{"compound": "nickel monoaluminide (NiAl)", "space_group": "R-3m", "system": "[1-100] axis strained uniaxially by +0.8%", "method": "DFT-PBEsol", "cell volume per atom [Å³/atom]": 12.2, "experiment": "unstrained NiAl (Pm-3m): volume 11.96 Å³/atom (diffraction)"}
{"compound": "BST 50/50 (BaSrTi2O6)", "space_group": "Cm", "system": "[100] axis strained uniaxially by +0.5%", "method": "DFT-PBEsol", "cell volume per atom [Å³/atom]": 12.4}
{"compound": "ScHf2Nb", "space_group": "Pmm2", "method": "DFT-PBE", "cell volume per atom [Å³/atom]": 21.6}
{"compound": "ordered Zr0.5Ti0.5Si", "space_group": "Pmn21", "system": "(001) plane strained biaxially by -1.6%", "method": "MACE-MPA-0 (machine-learned potential)", "cell volume per atom [Å³/atom]": 15.8}
{"compound": "AuIn4", "space_group": "I4/mmm", "method": "DFT-r2SCAN", "cell volume per atom [Å³/atom]": 24.0}
{"compound": "Co3Sn3Si", "space_group": "Cm", "system": "(001) plane strained biaxially by +1%", "method": "DFT-PBEsol", "cell volume per atom [Å³/atom]": 16.4}
{"compound": "Ru3RhAl4", "space_group": "Im-3m", "method": "PET-OMat-S (machine-learned potential)", "cell volume per atom [Å³/atom]": 13.5}
{"compound": "CoAgAl", "space_group": "F-43m", "method": "EAM (force field)", "remark": "not the ground state", "cell volume per atom [Å³/atom]": 17.5}